Calculated properties

r²SCAN+rVV10 run on MnSn4Te5 (I4) finished: absolute value of the spin moment μ_S at the Mn site (SOC included) = 4.48 Bohr magnetons
r²SCAN+U run on Ca2CuTeO6 (P21/c) finished: electric field gradient V_zz at Ca = -2.58 ×10²¹ V/m², asymmetry parameter of the electric field gradient at Ca = 0.58, modulus of the calcium nuclear quadrupole coupling e²Qq/h = 2.55 MHz, highest nuclear quadrupole resonance frequency of calcium = 0.527 MHz, electric field gradient V_zz at Cu = 22.7 ×10²¹ V/m², asymmetry parameter of the electric field gradient at Cu = 0.03
r²SCAN+rVV10 run on Rb2AgRhCl6 (Fm-3m) finished: cell volume per atom = 24.8 Å3/atom
r2SCAN run on C₈H₄FNO₂ (P2₁/c) finished: bandgap (r2SCAN, SOC not included) = 2.00 eV
r²SCAN+rVV10 run on RbCdPuS₃ (P2₁/m) finished: effective density of states in the valence band at 300 K = 6.3e+19 per cm³, separation of the two highest valence bands in the VBM spin channel = 0.25 eV, energy separation between the spin-up and spin-down valence-band maxima = 1.82 eV
r²SCAN+rVV10 run on C₆H₄AgN₃O₃ (P2₁/c) finished: hole effective mass along the b axis = 4.5 m0
r2SCAN run on Ge(SeO₃)₂ (P2₁/c) finished: effective mass of electrons at an angle of 22° to the crystallographic c axis = 0.69 m0, electron effective mass at 22° from the normal to the bc plane = 0.93 m0, effective mass of electrons along the crystallographic b axis = 2.0 m0
r²SCAN+rVV10 run on Rb6Br5F (C2/m) finished: convex hull distance ΔE_hull = 43 meV atom⁻¹, cohesion energy = 3.20 eV/atom, volumetric mass density = 3.52 g/cm3
HSE06 run on Y₃Au₃Sb₄ (I4̄3d) finished: theoretical bandgap = 0.97 eV
r²SCAN+rVV10 run on TlGeS₂ (Pnma) finished: convex hull distance ΔE_hull = 0.0 meV atom⁻¹, cohesion energy = 3.61 eV/atom, volumetric mass density = 5.58 g/cm3, ΔH_f (incl. SOC) = -0.425 eV/atom
r2SCAN run on copper(I) gallium oxide (CuGaO₂) (I4̄2d) finished: L* (CIELAB colour) = 38, CIELAB red-green coordinate a* = 0.00, CIE b* = 0.00, C*_ab = 1
r2SCAN run on CoNi8Rh4 (C2/m) finished: magnetization M = 0.94 μB per atom
r2SCAN run on LaNi₂GaSn (P4/nmm), Mössbauer signal from 119Sn nuclei finished: Sn IS vs. CaSnO₃ or SnO₂ = 1.72 mm/s, electric quadrupole splitting at the tin nucleus = -0.22 mm/s, electric field gradient V_zz at Sn = 2.69 ×10²¹ V/m², asymmetry parameter of the electric field gradient at Sn = 0.00
r²SCAN shifted to the HSE06 gap run on ScPaS3 (Cmcm) finished: theoretical excess of the optical onset over the energy gap = 0.64 eV, direct absorption onset at α = 10 μm⁻¹ = 0.87 eV, linear absorption coefficient (direct transitions, 589 nm) = 37 per μm, ideal solar cell efficiency for a 0.5 μm thick absorber with direct absorption only = 1.0 %
r2SCAN run on RbEr(SeO3)Cl2 (P21/c) finished: elastic constant C44 = 5.2 GPa, elastic constant C55 = 8.7 GPa, elastic constant C66 = 15.8 GPa, elastic constant C15 = -2.1 GPa, elastic constant C25 = 0.9 GPa, elastic constant C35 = 2.4 GPa
r²SCAN+rVV10 run on Cs₃CrSe₂S₂ (Fmm2) finished: chromium site moment = 1.11 Bohr magnetons, selenium site moment = -0.04 Bohr magnetons, sulfur site moment = -0.05 Bohr magnetons
r2SCAN run on Ir₂Ga (C2/m) finished: Fermi-level DOS projected onto Ir 5d orbitals (per eV per Ir atom) = 0.70, Fermi-level DOS projected onto Ga 4s orbitals (per eV per Ga atom) = 0.056, Fermi-level DOS projected onto Ga 4p orbitals (per eV per Ga atom) = 0.11
r2SCAN run on Tl₂Ti(IO₃)₆ (R3̄) finished: band-gap shift per unit pressure = -103 meV/GPa, theoretical dE_g/d ln V = 3.03 eV, theoretical direct-gap volume deformation potential a_V = 3.03 eV, hydrostatic bulk modulus = 29.5 GPa
r²SCAN+U run on LaMn₄O(BO₃)₃ (Cm) finished: hole effective mass along the b axis = 4.6 m0, hole effective mass at 24° from [101] = 9.9 m0, hole effective mass at 19° from [101̄] = 27 m0
r²SCAN+rVV10 run on BaGeSiS₄ (P2₁/m) finished: band-gap shift per unit pressure = 25.7 meV/GPa, theoretical dE_g/d ln V = -0.72 eV, theoretical direct-gap volume deformation potential a_V = -1.03 eV, hydrostatic bulk modulus = 28.0 GPa
r2SCAN run on K2SO3 (P-3m1) finished: theoretical smallest direct gap = 5.56 eV
r²SCAN+rVV10 shifted to the HSE06 gap run on Tl3ErI6 (C2) (remark: 4f levels left out) finished: direct absorption onset at α = 1 μm⁻¹ = 3.76 eV, theoretical excess of the optical onset over the energy gap = 0.52 eV, direct absorption onset at α = 10 μm⁻¹ = 3.89 eV, linear absorption coefficient (direct transitions, 589 nm) = 0.00 per μm, ideal solar cell efficiency for a 0.5 μm thick absorber with direct absorption only = 0.6 %
r2SCAN run on Sc₃Mg₂Zr₂ (Cmmm) finished: elastic constant C11 = 124 GPa, elastic constant C12 = 33.5 GPa, elastic constant C13 = 27.6 GPa, elastic constant C22 = 132 GPa, elastic constant C23 = 6.3 GPa, elastic constant C33 = 134 GPa
HSE06 run on platinum ditelluride (PtTe₂) (Pnma) finished: theoretical bandgap = 0.00 eV; vs measured: PtTe2 (1T monolayer, P-3m1): band gap 0.51 eV (monolayer, film, scanning tunneling spectroscopy)